Calculated properties

When NbWAl6 [P4/mmm, #123] is calculated with PBEsol (remark: doubtful), the DOS near EF (about ±0.4 eV) is 0.369 states/eV per atom.
When the (110) surface of Co2FeAl [P4/mmm] (6.1 Å film) is calculated with PBE, the calculated band gap Eg is 0.00 eV.
When Ga3AlIn2Sb6 [Cm, #8] is calculated with MACE-MPA-0 (machine-learned potential) (remark: doubtful: the cell and its end members may not have kept one structure), the mixing enthalpy with respect to Cm GaAlSb2 and Cm GaInSb2 is 5.114 meV per atom.
We ran PBEsol on P substituting for O (next to 2 Ru and 1 W) in WRuO4 [P-421m] (1 in 16) and found that its DOS near EF (about ±0.4 eV) is 0.278 states/eV per atom.
We ran PBEsol on a (10-10)-oriented AlIn2Ga3As6 surface [P31m, #157] (6.1-Å-thick slab) and found that its average distance from each atom to its closest neighbor is 2.480 Å, its vertical distance between the film's topmost and bottommost nuclei is 4.470 Å and its minimum interatomic distance is 2.428 Å.
When an atomically thin sheet of ordered In0.5Ga0.5Se [R3m, #160] (N = 3 layers) is calculated with PBE+D3, the calculated minimum vertical band gap is 0.795 eV.
When a neutral Mg vacancy defect (site 2 of 7) in LiMg14Zr [Amm2, #38] (32-atom supercell, elemental reference states) is calculated with r2SCAN, the E_f is 1.02 eV.
We ran PBEsol on the (110) surface of WMoGeSi3 [P4mm] (9.1 Å film) and found that its DOS near EF (about ±0.2 eV) is 0.491 states/eV per atom.
We ran PBE on a neutral Sn vacancy defect (next to 4 Ge) in Sn2Ge7Si3 [P3m1, #156] (simulation box of 36 atoms) and found that its mean outward relaxation of the nearest neighbours around the defect is -0.486 Å and its displacement d_max of the most displaced host atom is 0.627 Å.
We ran r2SCAN on a (001)-oriented W2C surface [Pbcn, #60] (7.8-Å-thick slab) (remark: doubtful: it includes the strain energy of another functional's geometry) and found that its specific surface energy is 3.54 J m⁻².
When LiPdGa2 [Fm-3m, #225] is calculated with r2SCAN, the DOS near EF (about ±0.4 eV) is 0.221 states/eV per atom.
When TiMoS2Te2 [P3m1, #156] is calculated with PBE+D3(BJ), the a-axis lattice constant is 3.391 Å, the c lattice constant is 12.73 Å, the calculated density is 6.064 g cm⁻³, the average distance from each atom to its closest neighbor is 2.520 Å and the Ti–neighbour distance averaged over the 3 closest atoms is 2.376 Å.
When InTiAs2 [P3m1, #156] is calculated with PET-OMat-S (machine-learned potential), the volume is 27.1 Å³ per atom.
When a (11-20) thin film of TiN (around 7 angstroms thick, outermost titanium swapped out for molybdenum) is calculated with PBE, the DOS near EF (about ±0.2 eV) is 0.665 states/eV per atom.
We ran SevenNet-l3i5 (machine-learned potential) on Sc2AsPO8 [I-4m2, #119] and found that its volume is 11.4 Å³ per atom.
We ran r2SCAN on a (100)-oriented In surface [I4/mmm, #139] (16.8-Å-thick slab) and found that its work function φ is 3.96 eV. In experiments on In (I4/mmm), the work function is 4.1 eV.
We ran PET-OMAD-S (machine-learned potential) on WC-type NbN [P-6m2, #187] and found that its formation enthalpy is -1.35 eV/atom. As measured, NbN (phase not stated) has a formation enthalpy of -246.86 kJ/mol (298 K).
When the (111) surface of cuprite (Cu2O) (5.0-Å-thick slab) is calculated with PBE, the specific surface energy is 0.73 J m⁻².
We ran optB86b-vdW on Mg2SnSiN4 [Pc, #7] and found that its calculated band gap Eg is 2.29 eV.
When a neutral Ag vacancy defect (site 5 of 8) in Ag12Sn3Sb [Pmm2, #25] (32-atom supercell, elemental reference states) is calculated with SevenNet-0 (machine-learned potential), the E_f is 0.09 eV.
When In on the Y site (site 1 of 2) in Y2GaAlO6 [R3, #146] (site fraction 1/8) is calculated with PBE (remark: doubtful: it includes the strain energy of another functional's geometry), the energy of substitution is 4.95 eV.
When Na2Bi2S3O [Imm2, #44] is calculated with PBE, the volume is 22.3 Å³ per atom.
We ran PBEsol on a (0001) thin film of Fe3Co2 (~8 Å thick ({111} of the parent cubic lattice)) and found that its magnetic moment per atom is 2.28 Bohr magnetons per atom.
When AuAg3 [C2/m, #12] is calculated with LDA, the volume is 16.1 Å³ per atom.
We ran Stillinger-Weber (force field) on a sheet of MoW3Se6Te2 and found that its E_mix (reference: W2Se3Te and Mo2Se3Te sheets of the same type) is -12.21 meV per atom.
We ran r²SCAN+rVV10 on Mo3ReTe8 [Pmm2, #25] and found that its DOS near EF (about ±0.4 eV) is 0.218 states/eV per atom.
We ran PET-OMat-S (machine-learned potential) on a neutral Mo vacancy defect in 2H-MoS2 [P63/mmc, #194] (24-atom cell, S-rich growth conditions) (remark: doubtful: it includes the strain energy of another functional's geometry) and found that its E_f is 3.78 eV.
When a (10-10)-oriented PdNiSi surface [P-62m, #189] (5.3-Å-thick slab) is calculated with PBE, the specific surface energy is 1.71 J m⁻².
We ran r2SCAN on monoclinic BaBiO3 [C2/m, #12] and found that its calculated band gap Eg is 0.25 eV.
We ran PBEsol on a (100)-oriented SnSi2 surface [I41/amd, #141] (6.1 Å slab, dangling bonds saturated with H) and found that its VBM depth below vacuum is 4.48 eV.
When Nb substituting for Ti in NaLaTi2O6 [I-42m] (12.5% Nb) is calculated with PBE0 (remark: doubtful), the net spin magnetization integrated over the cell is 0.002 μB and the highest spin magnetic moment among all atomic sites is 0.000 μB.
We ran LDA on an atomically thin sheet of gamma-GaSe (layer count 1) and found that its VBM depth below vacuum is 6.08 eV. Measurements on GaSe (P-6m2) find an ionisation energy of 5.4 eV (ultraviolet photoemission in ultrahigh vacuum).